Calculated properties

PBE0 run on 6H-perovskite MgBa3Sb2O9 finished: calculated direct band gap = 5.68 eV
r²SCAN run on Cs2SO4 (Pnma) finished: lattice parameter a = 8.292 Å, b = 6.271 Å, cell length c = 10.975 Å; vs measured: a = 8.239, b = 6.256, c = 10.937 Å (diffraction, on the paper's own axes)